compound	space group	system	theory	result	measured
ZrTi₂Mo₂N₅	C2/m, monoclinic	-2% biaxial strain in the (001) plane	GGA-PBE	longest Mo–X distance (X = first-shell neighbor) 2.328 Å; ε_⊥ (normal to the (001) plane) 1.478 %	-
Sn₂Ge₂SeSTe₂	Pm, monoclinic	-	rev-vdW-DF2	cell volume per atom 27.7 Å³ per atom	-
InGa₂As₃	P3m1, trigonal	+1.6% biaxial strain in the (10-10) plane, other dimensions held	PBEsol+D4	strain energy per atom 5.904 meV atom⁻¹; avg. in-plane stress (+ = tension) 2.397 GPa	-
Mg₂TiSnO₆	R3, rhombohedral	-3.6% biaxial strain in the (10-10) plane	GGA-PBEsol	cell volume per atom 10.3 Å³ per atom	-
Zn2STe	P-4m2	-3% biaxial strain in the (001) plane, other dimensions held	PET-OMAD-S (machine-learned potential)	strain energy per atom 19.17 meV atom⁻¹; avg. in-plane stress (+ = tension) -4.637 GPa	-
MnPS₃	C2/m, monoclinic	+3% biaxial strain in the (001) plane, other dimensions held	rev-vdW-DF2	theoretical energy gap 1.09 eV	unstrained MnPS3 (monoclinic, C2/m): band gap 3.0 eV
corundum-type In₂O₃	R-3c, rhombohedral	-	HSE06@PBE	theoretical energy gap 2.65 eV	optical gap 3.7 eV (corundum (α))
NbMoS4	-	sheet, +1.5% uniaxial strain in its plane, at right angles to a shortest lattice vector, other dimensions held	GFN1-xTB (tight binding)	density of states N(E) averaged over approximately E_F ± 0.2 eV 0.854 states/eV per atom; strain energy per atom 1.755 meV atom⁻¹; σ_2D (uniaxial, tensile positive) 1.040 N/m	-
SrPbHf₂O₆	Amm2, orthorhombic	-	GGA-PBEsol	theoretical minimum direct band gap 3.532 eV	-
Ti₃VSi₈	Amm2, orthorhombic	-2.4% biaxial strain in the (001) plane	PET-OMat-S (machine-learned potential)	strain energy per atom 17.40 meV atom⁻¹; avg. in-plane stress (+ = tension) -8.672 GPa	-
Cd₃HgZnSe₅	Cc, monoclinic	-	PET-OMAD-S (machine-learned potential)	G_Hill 17.06 GPa; E_VRH 46.27 GPa; maximum zone-centre phonon frequency ω_max of the modelled cell 207.9 cm⁻¹; relative energy vs. the Cm ordering with 33% heteroatomic pairs -3.273 meV atom⁻¹; ν_H 0.356; polycrystalline longitudinal sound velocity 3.524 km s⁻¹	-
WMo2VTe8	Pm	-	PBE+D3(BJ)	lattice parameter a 6.313 Å; b-axis lattice constant 3.461 Å; lattice parameter c 13.04 Å; ρ_calc 8.457 g cm⁻³; mean NN distance 2.709 Å; conventional-cell β 94.09 deg	-
Pb₂InNbO₆	Amm2, orthorhombic	-	GGA-PBE	electron effective mass 0.78 m_0	-
LiRh	P-6m2, hexagonal	-2% biaxial strain in the (0001) plane	PBEsol+SOC	theoretical energy gap 0.00 eV	unstrained LiRh (P-6m2): band gap 0 eV (a metal, no gap)
WMoS2Se2	P3m1	+2% uniaxial strain along [11-20], other dimensions held	PBE+D3(BJ)	directional harmonic mean hole mass ⟨1/m_h*⟩⁻¹ 0.720 m_0; strain energy per atom 4.552 meV atom⁻¹; uniaxial normal stress (compression negative) 4.010 GPa	-
Li2Ca4AgCd	R-3m	-	GGA-PBEsol	formation energy -0.17 eV per atom	-